Computed values

According to r2SCAN+rVV10, Ba4FeCoO6 (C2/m) has a maximum local spin moment of 3.301 μ_B.

At the GLLB-SC level, Hf2ZrTiS8 (Pm) shows a directionally averaged hole effective mass (harmonic mean) of 0.395 m₀.

At the PBEsol level, InC3O6H3 (R3m) shows a bulk modulus K of 88 GPa.

According to PBEsol, GeSi2 (Imma) has a softest optical mode frequency at q = 0 (negative if unstable) of 97.25 cm^-1, a mean phonon thermal conductivity κph at a temperature of 300 K of 46.55 W/(m·K) and an isotopically pure lattice thermal conductivity κ_pure at room temperature, averaged over x, y and z of 51.55 W/(m·K).

According to r2SCAN, TaIrSi (F-43m) (-3% uniaxial strain along [111]) (remark: without LO-TO splitting) has a highest Γ-point phonon frequency of 316 cm^-1.

At the HSE06 level, B5N2P2As (R3m) shows a formation enthalpy of -0.1 eV atom⁻¹.

At the r2SCAN level, W3Ru (Pm-3n) shows an electronic DOS in a window of about ±0.2 eV centered on the Fermi energy of 0.996 states/eV per atom, a G_VRH of 140.5 GPa, a Young's modulus E in the Hill approximation of 367.9 GPa, a single-crystal elastic constant C11 of 619.1 GPa, a single-crystal elastic constant C12 of 173.5 GPa and a single-crystal elastic constant C44 of 102.2 GPa.

According to GFN1-xTB (tight binding), 2H-SiC (P63mc) (+0.5% uniaxial strain along [11-20]) has an average volume per atom of 11 Å³/atom. Measurements on unstrained SiC (P63mc) find a volume of 10.34 Å³/atom (diffraction).

At the r2SCAN+rVV10 level, HfSnS3Te (P3m1) shows a softest optical mode frequency at q = 0 (negative if unstable) of 17.96 cm^-1.

At the PET-OMat-S (machine-learned potential) level, ordered Mg0.75Zn0.25Te (P-43m) shows an average volume per atom of 33 Å³/atom.

At the PET-OMat-S (machine-learned potential) level, 9R-BaRuO3 (R-3m) (-1.2% uniaxial strain along [11-20]) shows an elastic strain energy of 0.779 meV per atom and an axial stress under uniaxial loading (tensile positive) of -1.517 GPa.

According to HSE06, In3GaP3Sb (Cm) has an average volume per atom of 26 Å³/atom.

At the PET-OMAD-S (machine-learned potential) level, In3GaAlAs5 (R3m) shows a formation enthalpy of -0.2 eV atom⁻¹.

At the rev-vdW-DF2 level, ordered Mo3Ge0.5Si0.5 (Pm-3) shows a formation enthalpy of -0.2 eV atom⁻¹.

At the r2SCAN level, B3PAsSb (P3m1) (at 2 GPa) shows an average volume per atom of 14 Å³/atom.

At the PBEsol level, TiTaGaC (P-3m1) (remark: without LO-TO splitting) shows a highest Γ-point phonon frequency of 700 cm^-1.

According to HSE12, Co3Zn (P-6m2) has an electronic DOS in a window of about ±0.2 eV centered on the Fermi energy of 0.322 states/eV per atom, a spin polarization P close to the Fermi level of -37.34 % and a maximum local spin moment of 2.252 μ_B.

At the LDA level, ordered Zr0.5Ti0.5Si (Pmc21) shows an electronic DOS in a window of about ±0.4 eV centered on the Fermi energy of 0.367 states/eV per atom.

At the r2SCAN level, NaBrCl2 (P63/mmc) shows an electron effective mass m* of 0.66 m₀.

According to r2SCAN50, PbGe2Si5 (I-42m) has a calculated energy gap of 2.6 eV.

According to HSE12s, LaAgMgIn4 (P4/mmm) has an average volume per atom of 26 Å³/atom.

At the LDA level, SrPdZnGa (R3m) (remark: doubtful: it includes the strain energy of another functional's geometry) shows a formation enthalpy of -0.5 eV atom⁻¹.

According to PBEsol, Al2PAs (P3m1) (-1.2% biaxial strain in the (0001) plane) has an average volume per atom of 21 Å³/atom.

At the optPBE-vdW level, MgLa2GaN (P4/mmm) shows an average volume per atom of 23 Å³/atom.